Formula, Space group, Case, Theory, Cell volume per atom [A^3/atom], lab value
Pd₅IrGeSi₂, Amm2, -, PET-OMat-S (machine-learned potential), 14.9, -
Pd₂CuSn, P3m1, -, PET-OMat-S (machine-learned potential), 17.0, -
GeSi₂C₂Sn, P3m1, -, rev-vdW-DF2, 15.3, -
RbAu₃Se₂, P3̄m1, uniaxially strained by +1.5% along [0001], MACE-MPA-0 (machine-learned potential), 31.9, unstrained RbAu3Se2 (P-3m1): volume 28.17 Å³/atom (diffraction)
SmPd₂Ga₂, I4/mmm, (110) plane strained biaxially by -2%, DFT-LDA, 17.7, "unstrained SmPd2Ga2 (I4/mmm): volume 18.52 Å³/atom (298 K, diffraction)"
51R-silicon carbide, -, (0001) plane strained biaxially by +1%, DFT (PBEsol), 10.5, "unstrained SiC (51-layer polytype, R3m): volume 10.34 Å³/atom (diffraction)"
In₅GaP₂Sb₄, Cm, (001) plane strained biaxially by -1%, PET-MAD-S 1.6+D3(BJ) (machine-learned potential), 29.8, -
CaMnFeP₂, I4̄m2, -, WC, 14.2, -
γ-TiCu, -, at 20 gigapascals, EAM (force field), 12.9, TiCu (P4/nmm) at ambient pressure: volume 14.22 Å³/atom (diffraction)
Li₄InH₄, I4/m, -, DFT (PBEsol), 10.4, -
Sc3SbSe3Te3, Cm, -, DFT (PBEsol), 26.9, -
Cu3Zn2, R-3m, -, DFT (PBE), 13.0, -
tetragonal WSi2, I4/mmm, -3% uniaxial strain along [100], MACE-MPA-0 (machine-learned potential), 13.3, unstrained WSi2 (I4/mmm): volume 13.48 Å³/atom (diffraction)
Ga₂Al₃As₃Sb₂, R3m, -, MACE-MPA-0 (machine-learned potential), 25.8, -
Nb₃MoS₅Se₃, Pm, -, PBE+D3(BJ), 19.2, -
Zr₃C₂, P6₃/mmc, -, r2SCAN meta-GGA, 15.9, -
Zr₃Al₃C₅, P6₃/mmc, uniaxially strained by -0.5% along [11̄00], DFT (PBE), 12.2, -
δ-GaSe, P63mc, -1.2% biaxial strain in the (0001) plane, r²SCAN+D3(BJ)-ATM, 24.3, unstrained GaSe (P63mc): volume 24.41 Å³/atom (diffraction)
Li₂SbNbO₆, R3̄, uniaxially strained by -2% along [112̄0], DFT (PBEsol), 10.4, -
MnRuCo₂Sn₂, P3̄m1, -, PET-OMat-S (machine-learned potential), 14.8, -
metatelluric acid, P2₁2₁2₁, -, SevenNet-l3i5+D3(BJ) (machine-learned potential), 11.5, -
ScGaO₃, P6₃/mmc, (0001) plane strained biaxially by +2%, PET-OMat-S (machine-learned potential), 11.6, -
fluorite-type PtGa2, Fm-3m, -, MACE-MPA-0 (machine-learned potential), 18.1, volume 17.21 Å³/atom (diffraction)
2H-Si₀.₅Ge₀.₅, -, uniaxially strained by -3.6% along [0001], GFN1-xTB (tight binding), 22.7, -
ordered ZrI₁.₅Br₁.₅, Pm, at 0.5 gigapascals, DFT-LDA, 31.2, -
HfFeGe, P6̄2m, -, r2SCAN meta-GGA, 14.9, -
antiperovskite Ca3SnO, Pm-3m, -, r2SCAN meta-GGA, 22.5, volume 22.59 Å³/atom (diffraction)
SnC₂O₆, C222, at 2.5 gigapascals, DFT (PBE), 10.4, -
ordered Ti₀.₂₅Zr₀.₇₅O₂, I4/mmm, at 2 gigapascals, r2SCAN meta-GGA, 10.5, -
Sn3Ge3Si4, Imm2, -1.5% biaxial strain in the (001) plane, MACE-MPA-0 (machine-learned potential), 24.9, -
WMo, Pmm2, -1.2% uniaxial strain along [010], DFT (PBEsol), 15.4, -
ordered Mg₀.₅Zn₀.₅Se, P3m1, (0001) plane strained biaxially by +1.6%, DFT (PBE), 25.7, -